## Ge(TeO3)2 (P21/c, monoclinic)
DFT-r2SCAN results
rigidity modulus: 25 GPa
Young's modulus E: 62 GPa

## Zn2SiS4 (I-4, tetragonal)
DFT-r2SCAN results
rigidity modulus: 33 GPa
Young's modulus E: 82 GPa

## In2V2O7 (C2/m, monoclinic)
r²SCAN+U results
rigidity modulus: 47 GPa
Young's modulus E: 126 GPa

## Cs2Mg3SnP4 (Ibam, orthorhombic)
DFT-r2SCAN results
rigidity modulus: 18 GPa
Young's modulus E: 45 GPa

## rock-salt KCl (Fm-3m)
r²SCAN+rVV10 results
rigidity modulus: 11 GPa
Young's modulus E: 28 GPa
experimental value: shear modulus = 10.5 GPa (isotropic-solid value), Young's modulus = 24.1 GPa

## Y4Ni3Ir (Pmm2, orthorhombic)
DFT-r2SCAN results
rigidity modulus: 28 GPa
Young's modulus E: 76 GPa

## MnGa2 (P-1, triclinic)
DFT-r2SCAN results
rigidity modulus: 26 GPa
Young's modulus E: 70 GPa

## ordered Mg0.5Cd0.5Po (R3m, rhombohedral)
r²SCAN+rVV10 results
rigidity modulus: 11 GPa
Young's modulus E: 30 GPa

## BaMg2O3 (Cmc21, orthorhombic)
DFT-r2SCAN results
rigidity modulus: 37 GPa
Young's modulus E: 98 GPa

## SiPN3 (Cc, monoclinic)
DFT-r2SCAN results
rigidity modulus: 117 GPa
Young's modulus E: 277 GPa

## Zn2V4O9 (C2/m)
r²SCAN+U results
rigidity modulus: 41 GPa
Young's modulus E: 114 GPa

## ScRh3B (Pm-3m)
DFT-r2SCAN results
rigidity modulus: 104 GPa
Young's modulus E: 269 GPa

## Ag2HgSnSe3S (Cm, monoclinic)
r²SCAN+rVV10 results
rigidity modulus: 11 GPa
Young's modulus E: 31 GPa

## Zr3Ga3C (Fd-3m, cubic)
DFT-r2SCAN results
rigidity modulus: 71 GPa
Young's modulus E: 181 GPa

## NiAsO3 (P-31m, trigonal)
r²SCAN+U results
rigidity modulus: 50 GPa
Young's modulus E: 130 GPa

## Bi(TeO3)I (P21/c)
r²SCAN+rVV10 results
rigidity modulus: 16 GPa
Young's modulus E: 41 GPa

## ordered TiGe0.5Si0.5 (P21/m, monoclinic)
DFT-r2SCAN results
rigidity modulus: 91 GPa
Young's modulus E: 227 GPa

## olivine-type CaYGaO4 (Pnma)
DFT-r2SCAN results
rigidity modulus: 60 GPa
Young's modulus E: 156 GPa

## calcite-type MgCO3
DFT-r2SCAN results
rigidity modulus: 72 GPa
Young's modulus E: 179 GPa
experimental value: shear modulus = 68 GPa (Voigt-Reuss-Hill average of ultrasonic constants), Young's modulus = 169.7 GPa (magnesite)

## SnVO(PO4) (P-1, triclinic)
r²SCAN+U results
rigidity modulus: 45 GPa
Young's modulus E: 113 GPa

## 6H-BaFeO3 (P63/mmc)
DFT-r2SCAN results
rigidity modulus: 79 GPa
Young's modulus E: 199 GPa

## NaCuSe2 (P21/c, monoclinic)
r²SCAN+rVV10 results
rigidity modulus: 19 GPa
Young's modulus E: 50 GPa

## Tb4RuTe (Pnma, orthorhombic)
DFT-r2SCAN results
rigidity modulus: 31 GPa
Young's modulus E: 78 GPa

## VB2O4 (P21/c, monoclinic)
r²SCAN+U results
rigidity modulus: 120 GPa
Young's modulus E: 297 GPa